When Tl2NaRhF6 in Fm-3m is calculated with LDA, the calculated smallest direct gap is 1.535 eV.
When B1 Ga1 P2 in #156 ((0001) biaxial strain, ε∥ = +3%, ε⊥ = 0) is calculated with MS2, the calculated smallest direct gap is 1.249 eV.
Experiment gives CrSi2 (P6422) a smallest direct gap of 0.67 eV (optical absorption). We ran PBEsol on CrSi2 in P6422 and found that its calculated smallest direct gap is 0.527 eV.
When zinc-blende SiGe in F-43m is calculated with PBE, the calculated smallest direct gap is 1.284 eV.
In the lab, Al2 Ga1 N3 (alloy, P63mc) shows a band gap of 4.87 eV (film, optical transmittance and reflectance). When Al2 Ga1 N3 in #119 is calculated with PBE, the calculated smallest direct gap is 3.112 eV.
When unstrained AlP (F-43m) is measured, the smallest direct gap is 3.62 eV. We ran B3LYP on cubic aluminum phosphide (ε_biax = +2% in the (001) plane) and found that its calculated smallest direct gap is 4.482 eV.
We ran r2SCAN on alpha-MgH2 in P42/mnm and found that its calculated smallest direct gap is 5.266 eV.
Experiment gives unstrained TlCl (CsCl structure, Pm-3m) a smallest direct gap of 3.41 eV (4.2 K, X6+ to X6-). We ran GW (G₀W₀@PBE) on TlCl in Fm-3m (on the lattice of CsCl) and found that its calculated smallest direct gap is 4.894 eV.
In the lab, unstrained SrSe (NaCl type, Fm-3m) shows a smallest direct gap of 4.47 eV (single crystal, 2 K, direct gap at X point). We ran GW (G₀W₀@PBEsol) on B1 strontium selenide (+1.5% [001] uniaxial strain, lateral dimensions fixed) and found that its calculated smallest direct gap is 4.079 eV.
We ran HSEsol on ordered InP0.75As0.25 in #121 (lattice parameters set to In4P3Sb values) and found that its calculated smallest direct gap is 0.748 eV.
When YBi2O4Cl in P4/mmm is calculated with GW (G₀W₀@PBE), the calculated smallest direct gap is 2.312 eV.
In experiments on unstrained CaSe (Fm-3m), the smallest direct gap is 4.9 eV (at an unstated temperature). We ran PBE0 on rock-salt CaSe in Fm-3m (-3% biaxial strain in the (001) plane, other dimensions held) and found that its calculated smallest direct gap is 4.514 eV.
Experiment gives PbTe (Fm-3m) a smallest direct gap of 0.32 eV (rocksalt, 300 K). We ran PBE0 on rock-salt PbTe in Fm-3m and found that its calculated smallest direct gap is 1.589 eV.
When As1 Li1 Mg1 in #216 is calculated with HSE03, the calculated smallest direct gap is 2.336 eV.
Experiment gives InP (P63mc) a band gap of 1.42 eV (nanostructure, 300 K, photoluminescence). We ran PBE on wurtzite indium phosphide in #186 and found that its calculated smallest direct gap is 0.736 eV.
We ran PBEsol+D3 on hexagonal lithium iodate and found that its calculated smallest direct gap is 2.542 eV.
In the lab, unstrained MgO (Fm-3m) shows a band gap of 7.77 eV. When MgO in Fm-3m (+4.5% shear strain between [001] and [110]) is calculated with r2SCAN, the calculated smallest direct gap is 5.540 eV.
When Al1 N3 Sc2 in #164 (ε_biax = +1% in the (10-10) plane) is calculated with LDA, the calculated smallest direct gap is 1.730 eV.
We ran HSE06@PBE on Ga1 N2 Y1 in #115 and found that its calculated smallest direct gap is 2.963 eV.
We ran HSE06 on As2 Ca1 Cd2 in #164 and found that its calculated smallest direct gap is 1.151 eV.
When unstrained ZnS (2H, P63mc) is measured, the band gap is 3.91 eV (2 K, gap at Gamma). When wurtzite zinc sulphide in #186 (ε_biax = +2% in the (0001) plane) is calculated with HSE06, the calculated smallest direct gap is 3.432 eV.
When Lu1 O3 Y1 in #156 (lattice parameters set to LaYO3 values) is calculated with PBE, the calculated smallest direct gap is 3.397 eV.
We ran r2SCAN on antiperovskite Na3OCl and found that its calculated smallest direct gap is 2.724 eV.
When half-Heusler hafnium nickel tin is calculated with TASK, the calculated smallest direct gap is 1.714 eV.
When Al1 Ga2 N3 (alloy, P63mc) is measured, the band gap is 4.09 eV (film, photoluminescence peak). When Al1 Ga2 N3 in #156 (ε_biax = +3% in the (0001) plane) is calculated with r2SCAN, the calculated smallest direct gap is 2.364 eV.
We ran PBE on potassium auride oxide in #221 and found that its calculated smallest direct gap is 0.619 eV.
We ran HSE06@PBE on rock-salt CsF in Fm-3m and found that its calculated smallest direct gap is 7.688 eV.
Experimentally, KNa2Sb (cubic, Fm-3m) has a band gap of 1.0 eV (p-type photocathode). We ran PBE0@PBE on KNa2Sb in Fm-3m (at 3 GPa) and found that its calculated smallest direct gap is 2.643 eV.
Experiment gives BN (hexagonal (layered), P63/mmc) a smallest direct gap of 6.42 eV (film, 300 K, photocurrent excitation spectroscopy). We ran PBE0 on boron nitride in #187 and found that its calculated smallest direct gap is 6.589 eV.
When cubic perovskite cesium cadmium fluoride (ε_biax = +2% in the (001) plane) is calculated with HSE06@PBE, the calculated smallest direct gap is 6.423 eV.
Measurements on Mg0.5Zn0.5O (alloy, P63mc) find a band gap of 4.5 eV (film). We ran r2SCAN on ordered Mg0.5Zn0.5O in #166 (+1.6% [1-100] uniaxial strain) and found that its calculated smallest direct gap is 3.578 eV.
When Pb3STe2 in P-3m1 is calculated with LDA, the calculated smallest direct gap is 0.500 eV.